Simulation summary

At the MACE-MPA-0 (machine-learned potential) level, CoFe₂Ni₂Pt (P4mm, tetragonal) shows an average volume per atom of 12.2 Å³ per atom.
According to r²SCAN, Hf₂N₄NbZr (I4̄m2, tetragonal) has an average volume per atom of 11.5 Å³ per atom.
At the PBEsol level, Au₃Ge₂Sn₂ (C2/m, monoclinic) (remark: doubtful: it relaxed to a cell whose proportions differ from the given one's by over 8%) shows an average volume per atom of 21.1 Å³ per atom.
According to PBEsol, Nb2B (Pnnm) has an average volume per atom of 14.6 Å³ per atom.
According to PBEsol, ordered CsK₀.₅Rb₀.₅As₃ (Fmm2, orthorhombic) has an average volume per atom of 36.0 Å³ per atom.
At the r²SCAN level, ordered Ta₀.₇₅Nb₀.₂₅Zn₃ (P6̄m2, hexagonal) shows an average volume per atom of 15.5 Å³ per atom.
At the r²SCAN level, AlMo₁₂Ti (P2/m, monoclinic) shows an average volume per atom of 15.6 Å³ per atom.
At the OFR2 level, Cs₃HO₈Se₂ phase III shows an average volume per atom of 18.9 Å³ per atom. In the lab, Cs3HO8Se2 (P21/m) shows a volume of 18.91 Å³/atom (diffraction).
According to PBEsol, CuPt₂W (Cmmm, orthorhombic) has an average volume per atom of 14.2 Å³ per atom.
At the r²SCAN level, ordered Hf₀.₅Ti₀.₅GeSe₄ (I4̄, tetragonal) shows an average volume per atom of 22.2 Å³ per atom.
According to SevenNet-0+D3(BJ) (machine-learned potential), ordered InGa₀.₅Al₀.₅Se₃ (C2/c, monoclinic) has an average volume per atom of 25.1 Å³ per atom.
According to PBEsol, Co2N (P-31m) has an average volume per atom of 8.7 Å³ per atom. As measured, Co2N (Pnnm) has a volume of 9.52 Å³/atom (diffraction).
At the r2SCAN+SOC level, LaRhAsF (P4/nmm) shows an average volume per atom of 17.8 Å³ per atom.
According to r²SCAN, MoW3O6 (R3) has an average volume per atom of 10.6 Å³ per atom.
At the r²SCAN level, ordered Mg₀.₂₅Hg₀.₂₅Zn₀.₅Te (I4̄, tetragonal) shows an average volume per atom of 31.4 Å³ per atom.
At the r²SCAN level, CN₃Nb₂Ti₂ (P4mm, tetragonal) shows an average volume per atom of 10.3 Å³ per atom.
According to MACE-MPA-0 (machine-learned potential), Rh₂Ta (C2/m, monoclinic) has an average volume per atom of 15.4 Å³ per atom.
At the PBEsol level, Cu₃MoPt₆W₂ (Cmmm, orthorhombic) shows an average volume per atom of 14.1 Å³ per atom.
According to PET-OMat-S (machine-learned potential), Al₈In (I4/mmm, tetragonal) has an average volume per atom of 17.7 Å³ per atom.
At the PBEsol level, Cd3ZnS2Te2 (P3m1) shows an average volume per atom of 27.7 Å³ per atom.
According to rev-vdW-DF2, W2MoSe4Te2 (Cm) has an average volume per atom of 22.2 Å³ per atom.
At the PBEsol level, AgAu₂ (Cmcm, orthorhombic) shows an average volume per atom of 16.9 Å³ per atom.
According to r2SCAN+rVV10, ordered Sn₀.₇₅Ge₀.₂₅Se (Cmc2₁, orthorhombic) has an average volume per atom of 26.4 Å³ per atom.
According to PET-OMAD-S (machine-learned potential), Ag₅AuPt₉ (Cm, monoclinic) has an average volume per atom of 15.5 Å³ per atom.